Bi1 Sb3 Se1 Te5 (space group Cm), -2% equibiaxial strain in (001) by r²SCAN+D3(BJ) → cell volume per atom 31.7 Å³/atom
Cl2 K1 P1 Pb2 (space group P6̄m2), at p = 2 GPa by PET-MAD-S 1.6 (machine-learned potential) → cell volume per atom 27.4 Å³/atom
rutile tin(IV) oxide (space group P4₂/mnm) by PET-OMat-S+D3(BJ) (machine-learned potential) → cell volume per atom 12.4 Å³/atom [lab value: volume 11.92 Å³/atom (diffraction)]
WO2 (space group P63/mmc) by LDA → cell volume per atom 11.1 Å³/atom [lab value: WO2 (P21/c): volume 11.09 Å³/atom (diffraction)]
InGa5P6 (space group Cm) by PBE → cell volume per atom 21.8 Å³/atom
KNbO3 (space group Pm-3m), +2% biaxial strain in the (001) plane by PBE → cell volume per atom 13.5 Å³/atom [lab value: unstrained KNbO3 (P4mm): volume 12.98 Å³/atom (diffraction)]
AgS4I (space group I41/a) by PET-OMat-S (machine-learned potential) → cell volume per atom 30.2 Å³/atom
Ba2 O6 Pb1 Sn1 (space group P4/mmm) by AM05 → cell volume per atom 14.9 Å³/atom
GeSi2 (space group Imma) by PBEsol → cell volume per atom 20.9 Å³/atom
Fe2 Mn1 Ni3 (space group P2/m) by MEAM (force field) → cell volume per atom 11.6 Å³/atom
SnGe (space group F-43m), at 3 GPa by PET-OMat-S (machine-learned potential) → cell volume per atom 28.3 Å³/atom
L12 TaCo3 (space group Pm-3m) by LDA → cell volume per atom 11.3 Å³/atom [lab value: volume 12.36 Å³/atom (diffraction)]
Ge1 Hf1 Sb4 Sn2 (space group Cm) by PBE → cell volume per atom 36.8 Å³/atom
C1 O4 Si1 (space group P2), +1.5% equibiaxial strain in (001) by PBEsol → cell volume per atom 9.8 Å³/atom
Hg2 S6 Te1 Zn5 (space group R3m), -2% equibiaxial strain in (0001) by SevenNet-l3i5 (machine-learned potential) → cell volume per atom 22.8 Å³/atom
Co1 Ge1 Ni5 Si2 (space group Amm2) by PBEsol → cell volume per atom 10.9 Å³/atom
TaNbW2S8 (space group Pmm2) by LDA → cell volume per atom 17.5 Å³/atom
ordered Ga₀.₂₅Al₀.₇₅As₀.₂₅Sb₀.₇₅ (space group Cm) by LAK → cell volume per atom 28.8 Å³/atom
hexagonal lanthanum trichloride (space group P6₃/m), at p = 6 GPa by PET-OMAD-S (machine-learned potential) → cell volume per atom 23.2 Å³/atom
GeSi3O8 (space group C2/m), +2% biaxial strain in the (100) plane by rigid-ion Morse (force field) → cell volume per atom 8.8 Å³/atom
ordered GaSn₀.₇₅Si₀.₂₅ (space group I4̄2m) by PET-OMAD-S (machine-learned potential) → cell volume per atom 21.2 Å³/atom
delafossite silver aluminium oxide (space group R3̄m) by PBE → cell volume per atom 11.4 Å³/atom [lab value: AgAlO2 (P63/mmc): volume 11.09 Å³/atom (diffraction)]
Nb1 O5 Ta1 (space group Pmn2₁), under uniaxial strain of +3% in the [001] direction by PBEsol → cell volume per atom 14.0 Å³/atom
ordered In₀.₅Al₀.₅P (space group P4̄m2), +0.5% equibiaxial strain in (001) by PBE → cell volume per atom 23.5 Å³/atom
cubic lanthanum sesquioxide by PBE → cell volume per atom 18.6 Å³/atom [lab value: volume 18.62 Å³/atom (diffraction)]
zinc-blende boron monophosphide, under uniaxial strain of -1.5% in the [111] direction by GFN1-xTB (tight binding) → cell volume per atom 11.8 Å³/atom [lab value: unstrained BP (F-43m): volume 11.68 Å³/atom (diffraction)]
ordered GeS₀.₁₂₅Se₀.₈₇₅ (space group Pm) by rev-vdW-DF2 → cell volume per atom 23.1 Å³/atom
ErCoGa5 (space group P4/mmm) by MACE-MPA-0 (machine-learned potential) → cell volume per atom 17.2 Å³/atom
Ge2SSe3 (space group C2), +1.6% uniaxial strain along [001] by r2SCAN → cell volume per atom 27.5 Å³/atom
body-centered cubic elemental tantalum, at p = 8 GPa by PBEsol → cell volume per atom 17.0 Å³/atom [lab value: Ta (Im-3m) at ambient pressure: volume 18.01 Å³/atom (diffraction)]
Mn1 Pt1 Te2 (space group P3̄m1) by PBE → cell volume per atom 22.3 Å³/atom
wurtzite indium mononitride by PBE → cell volume per atom 16.1 Å³/atom [lab value: volume 15.39 Å³/atom (diffraction)]